1. Zr3Co3Zn2Hg (Amm2), Pm order with 50% unlike pairs: GGA-PBEsol volume 15.5 Å³/atom
2. Al4Co3Ir (P4/mmm, #123): r²SCAN volume 11.8 Å³/atom
3. CaO2 (I4/mmm, #139): HSE volume 12.3 Å³/atom
4. CuGdGe (P6_3/mmc, #194): r²SCAN volume 19.5 Å³/atom
5. GaAl4NP4 (Imm2, #44), +1% uniaxial strain along [001]: GGA-PBEsol volume 18.2 Å³/atom
6. SrInGaO4 (Imma): SevenNet-l3i5 (machine-learned potential) volume 14.3 Å³/atom
7. C3H9Br2IO (C2/c, #15): r²SCAN volume 14.5 Å³/atom
8. NiAs-type MgTe: HSE06+D3 volume 25.5 Å³/atom; vs measured: MgTe (P63mc): volume 33.00 Å³/atom (diffraction)
9. TaMoAuAl5 (Pmm2), +0.5% biaxial strain in the (100) plane: r²SCAN volume 15.6 Å³/atom
10. Be2BO3H (R-3c): r²SCAN volume 9.5 Å³/atom
11. CoTe5 (Cmmm, #65): PET-OMat-S (machine-learned potential) volume 30.3 Å³/atom
12. Ga2ZnBaGe (F222, #22), I-4m2 order: r²SCAN volume 22.2 Å³/atom
13. Co2Cr (Cmcm, #63), -2% biaxial strain in the (001) plane: r²SCAN volume 10.0 Å³/atom
14. rhombohedral S (R-3), +1.5% biaxial strain in the (0001) plane: PET-OMAD-S+D3(BJ) (machine-learned potential) (remark: doubtful: it relaxed to a cell whose proportions differ from the given one's by over 8%) volume 20.3 Å³/atom; vs measured: unstrained S (R-3): volume 24.10 Å³/atom (diffraction)
15. InV5 (Cmmm, #65): N12 volume 14.2 Å³/atom
16. TiAl3-type Pd3Ta, at 20 GPa: EAM (force field) volume 14.5 Å³/atom; vs measured: Pd3Ta (I4/mmm) at ambient pressure: volume 15.01 Å³/atom (diffraction)
17. PtPdFe2Te8 (C2/m, #12), +1% biaxial strain in the (001) plane: r²SCAN (remark: doubtful: the cells may be in different spin or electronic states, so their differences needn't come from the stated change) volume 25.8 Å³/atom
18. Al3CuRh4 (Pmmm, #47): PET-OMAD-S (machine-learned potential) volume 12.9 Å³/atom
19. InSeCl7 (P1, #1), at 4 GPa: r2SCAN+D3(BJ) volume 23.5 Å³/atom
20. Pb4GeS2Se3 (R-3m, #166), -0.5% biaxial strain in the (11-20) plane: GGA-PBEsol volume 25.7 Å³/atom
21. LuSe5 (Cmcm, #63): rev-vdW-DF2 volume 26.6 Å³/atom
22. BaLaTi2C5 (P4/mmm): r²SCAN volume 15.9 Å³/atom
23. Yb4SiSe3 (Pmmm): PET-OMat-S (machine-learned potential) volume 22.9 Å³/atom
24. Bi2Sc4SeS (I-4m2, #119): HSE volume 23.0 Å³/atom
25. BeHg4Se2Te3 (R3m, #160): r²SCAN volume 30.7 Å³/atom
26. Sn3Pd8 (C2/m, #12): HSE volume 16.2 Å³/atom
27. Y2S3 (Fddd, #70): CHGNet 0.3.0 (machine-learned potential) volume 26.5 Å³/atom; vs measured: Y2S3 (P21/m): volume 23.57 Å³/atom (293 K, diffraction)
28. ScInGe2O7 (C2/m, #12), C2 order with 67% unlike pairs: GGA-PBEsol volume 12.6 Å³/atom
29. Re2TiS4Se2 (P3m1, #156), at 1 GPa: r2SCAN+D3(BJ) volume 19.5 Å³/atom
30. Co2Se3 (R-3, #148): PET-OMat-S (machine-learned potential) volume 17.0 Å³/atom
31. AlInSbAs (R3m, #160): r²SCAN volume 28.9 Å³/atom
32. SnMgCs2S4 (I-42m, #121): HSE volume 30.5 Å³/atom